KScSn2O6 (P4/mmm, No. 123) / CHGNet 0.3.0 (machine-learned potential) / compression modulus: 162 GPa
Mg4S2SeTe (Cmmm) / GGA-PBEsol / unit-cell parameter a: 7.721 Å / unit cell dimension b: 10.88 Å / c-axis lattice parameter: 3.860 Å / ρ_calc: 3.767 g/cm3 / avg. NN distance rNN: 2.693 Å
GdGa (Cmcm, No. 63), ε_biax = +0.5% in the (001) plane / PET-OMat-S (machine-learned potential) / average volume per atom: 24.9 Å³ per atom
CaPbNb2O6 (Amm2, No. 38) / GGA-PBEsol / density of states within about 0.2 eV of the Fermi energy: 0.321 states/eV per atom
SiGe (R-3m, No. 166) / GGA-PBE (remark: without LO-TO splitting) / highest Γ-point phonon frequency: 469 cm-1; vs lab value: Si0.5Ge0.5 (diamond-type random alloy, Fd-3m): highest zone-centre phonon 490 cm⁻¹ (film, 300 K, Raman scattering)
zinc-blende ZnSe (F-43m), +3.6% biaxial strain in the (001) plane, other dimensions held / r2SCAN meta-GGA / computed band gap: 1.52 eV; vs lab value: unstrained ZnSe (F-43m): band gap 2.7 eV (bulk)
Ba4PbTi5O15 (P4/mmm, No. 123), uniaxial strain ∥ [110]: -1.5%, transverse dimensions constant / GGA-PBE / E_strained − E_unstrained: 3.135 meV per atom / applied uniaxial stress (σ > 0 for tension): -4.849 GPa
Al3NP2 (C222, No. 21) / GGA-PBEsol / computed band gap: 0.00 eV
rocksalt ZrC / GGA-PBE / second-order elastic constant C44: 152.4 GPa / isotropic Poisson ratio (VRH): 0.207 / longitudinal sound speed in the polycrystalline material: 8.186 km s⁻¹ / transverse sound velocity vt of the polycrystalline aggregate: 4.976 km s⁻¹ / θD from elastic constants: 695.0 K; vs lab value: C44 159.3 GPa (cubic, single crystal, 298 K), Poisson's ratio 0.19 (298 K), longitudinal speed of sound 8.24 km/s (298 K), Debye temperature 587 K (diffraction)
BaPb2Ti3O9 (Cmmm, No. 65) / GGA-PBE / harmonic mean of the directional hole effective masses: 0.626 m_0
ScGaGeSiO7 (P1), -3% biaxial strain in the (001) plane / r2SCAN meta-GGA / average volume per atom: 10.9 Å³ per atom
WAsBr, sheet, -1% biaxial strain in its plane / rev-vdW-DF2 / density of states within about 0.2 eV of the Fermi energy: 0.259 states/eV per atom / E_strained − E_unstrained: 2.113 meV per atom / average in-plane stress (tensile positive): -1.171 N/m